Calculated properties

YCoSi in P4/nmm
functional: vdW-DF-cx
volume per atom: 16.9 Å³/atom

HfZr₃Ni₂Ga₆ in R3m
functional: DFT-PBEsol
volume per atom: 15.7 Å³/atom

Sr₂Sn₄Te₅S in C2/m
functional: optB88-vdW
volume per atom: 34.1 Å³/atom

HfTiSn in I4mm
functional: r2SCAN+SOC
volume per atom: 20.0 Å³/atom

BaCu2SnS3Se in P1
functional: DFT-PBEsol
volume per atom: 23.7 Å³/atom

SrCaMgAsSb in Cmc21
functional: LAK
volume per atom: 30.3 Å³/atom

Zr₆AlO in R3̄
functional: r2SCAN+D3(BJ)
volume per atom: 19.5 Å³/atom

wurtzite-stannite Cu₂ZnSiSe₄
functional: PET-OMAD-S (machine-learned potential)
volume per atom: 20.7 Å³/atom

B₂NP in P4̄m2, -1.5% biaxial strain in the (110) plane
functional: mBEEF
volume per atom: 8.3 Å³/atom

Rb2NaInI4 in P2/m
functional: PET-OMAD-S+D3(BJ) (machine-learned potential)
volume per atom: 39.4 Å³/atom

Tl₂HgSiSe₄ in I4̄2m, +1.5% biaxial strain in the (100) plane
functional: hybrid DFT (HSE06)
volume per atom: 28.6 Å³/atom

Re₄S₅Se₃ in P3m1
functional: rVV10
volume per atom: 19.4 Å³/atom

Zr₂TiAu in P4/mmm
functional: HISS
volume per atom: 20.1 Å³/atom

CaTiO₃ in R3̄
functional: DFT (r2SCAN)
volume per atom: 12.2 Å³/atom
expt.: CaTiO3 (Pnma): volume = 11.18 Å³/atom (298 K, diffraction)

RuSeF in P3m1
functional: rVV10
volume per atom: 16.8 Å³/atom

Ag₂Zn in I4/mmm
functional: DFT (r2SCAN)
volume per atom: 16.1 Å³/atom

In₃Ga₅P₂As₆ in R3m
functional: DFT (LDA)
volume per atom: 23.8 Å³/atom

CaMgSc4In6 in C2/m
functional: DFT (r2SCAN)
volume per atom: 23.3 Å³/atom

Sr2LaTaO6 in R-3
functional: DFT-PBEsol
volume per atom: 15.0 Å³/atom

ZrNi₂Al in P6₃/mmc
functional: SCAN
volume per atom: 14.3 Å³/atom

HfZr4S3Se7 in P3m1, +1% uniaxial strain along [11-20]
functional: r2SCAN+D3(BJ)
volume per atom: 24.8 Å³/atom

BaAgAuSe2 in Cmme
functional: DFT-PBEsol
volume per atom: 24.4 Å³/atom

Zr2PdSb3 in P-4m2
functional: optB88-vdW
volume per atom: 22.8 Å³/atom

Cu₂CdSiS₂Se₂ in Fmm2
functional: PBEsol+D3
volume per atom: 20.1 Å³/atom